| Compound | Symmetry | Theory | E_form [eV/atom] | lab value |
|---|---|---|---|---|
| Ni3Cu | I4/mmm, #139 | r2SCAN | 0.0 | - |
| W3Sn | P4/nmm, #129 | r2SCAN | 0.3 | - |
| AgAl(CO3)(OH)2 | Imma, #74 | r²SCAN+rVV10 | -1.7 | - |
| Lu2Ni2In | Cmmm, #65 | r2SCAN | -0.6 | - |
| FeGa4 | P4/mmm, #123 | r2SCAN | 0.0 | - |
| magnesiocoulsonite (MgV2O4) | - | SCAN | -2.8 | - |
| Ti13Ni6Pt12N6 | Pm-3m, #221 | r2SCAN | -1.0 | - |
| TiNb3O4 | I4/mmm, #139 | r2SCAN | -2.4 | - |
| Ca2YB2N4Cl | P-3m1 | r2SCAN | -1.7 | - |
| TiP-type HfAs | P63/mmc | r2SCAN | -1.2 | - |
| Mn3Ge2O10 | Cm, #8 | r2SCAN | -1.9 | - |
| Mg4Zn7O11 | R-3m | r2SCAN | -2.1 | - |
| Li2BeMo2Si3N8 | P63/mmc | r²SCAN+rVV10 | -1.2 | - |
| Ba9Pd6O2 | R3, #146 | r2SCAN | -1.0 | - |
| Ta3PtGe2C | Fd-3m, #227 | r2SCAN | -0.4 | - |
| Fe2N | P-1 | r2SCAN | 0.0 | Fe2N (phase not stated): formation enthalpy -3.762 kJ/mol, or -0.013 eV/atom (298 K) |
| AgAl24O36 | P2/m, #10 | r2SCAN | -3.1 | - |
| VF5 | P1, #1 | r²SCAN+rVV10 | -2.9 | VF5 (orthorhombic, Pnma): formation enthalpy -1481 kJ/mol |
| beta-Nb2N | P-31m, #162 | PBEsol | -1.1 | formation enthalpy -255.6 kJ/mol, or -0.8832 eV/atom (298.15 K, combustion bomb calorimetry) |
| SrBi2O4 | P42/mbc, #135 | r²SCAN+rVV10 | -1.8 | - |
| Zr3CN2 | I4/mmm, #139 | r2SCAN | -1.7 | - |
| TaNbN2 | P63mc, #186 | r2SCAN | -1.3 | - |
| wurtzite GaN | - | HSE06 | -0.6 | formation enthalpy -37.7 kcal/mol (standard heat of formation extracted from N2 equilibrium pressure curve, equilibrium N2 pressure) |
| ScB3C3 | P-62m, #189 | r²SCANh | -0.4 | - |
| Cu2GaAlSe2S2 | C2, #5 | r²SCAN+rVV10 | -0.7 | - |
| LiBiSI2 | P3m1 | r²SCAN+D4 | -0.8 | - |
| Ta2IrPtGaGe | R3m | r2SCAN | -0.7 | - |
| CsCuSnO3 | Cmcm, #63 | r²SCAN+rVV10 | -1.4 | - |
| Be2SnGeP4 | I-4 | r2SCAN | -0.3 | - |
| Li5InO4 | Pmmn, #59 | HSE06 | -1.8 | - |
| Li2FeO2 | C2/m, #12 | HSE06 | -1.8 | - |
| Na6TiO4(O2)2 | P21/m, #11 | r2SCAN | -1.6 | - |